aluminium antimonide; r²SCAN; isotropic shear modulus 32.7 GPa; isotropic Young's modulus 81.9 GPa; isotropic Poisson's ratio 0.254; elastic constant C11 86.1 GPa; elastic constant C12 40.2 GPa; elastic constant C13 40.2 GPa [experimental value: shear modulus = 31.9 GPa, Young's modulus = 83 GPa (polycrystal, 298 K), Poisson's ratio = 0.268 (isotropic average of measured elastic constants), C11 = 88.34 GPa (zinc blende, 296 K, ultrasound), C12 = 44.3 GPa (300 K)]
α-manganese(II) molybdate; GGA-PBEsol; energy of formation -1.8 eV per atom [experimental value: formation enthalpy = -2.058 eV/atom (298 K, solution calorimetry)]
Cs3Nb2AsSe11 in Cc, on the r2SCAN+rVV10 structure; G0W0 and the Bethe-Salpeter equation, for the lowest exciton, which may be dark or indirect (remark: estimated for the indirect exciton, with the direct one at 1.93 eV); theoretical optical gap 1.83 eV
monoclinic germanium monophosphide in #12; HSE (remark: it relaxed far from the starting structure); theoretical band gap 1.9 eV [experimental value: band gap = 0.9 eV]
tetrahydroxydiborane in #14; PBE+D3; energy of formation -1.4 eV per atom [experimental value: H4B2O4 (phase not stated): formation enthalpy = -335.6 kcal/mol, or -1.455 eV/atom (single crystal, 298 K, reaction calorimetry)]
Ru2 Si2 U1 in #139; vdW-DF2 (remark: without LO-TO splitting); top optical phonon 364 cm⁻¹ [experimental value: highest zone-centre phonon = 429.1 cm⁻¹ (body-centred tetragonal, single crystal, inelastic neutron scattering)]
SmCrO3 in Pnma; SCAN (remark: in its own antiferromagnetic order; 4f moments left out); net moment 0.0 μB per atom
EuF2 in Fm-3m; rev-vdW-DF2; spin moment of Eu 6.71 μB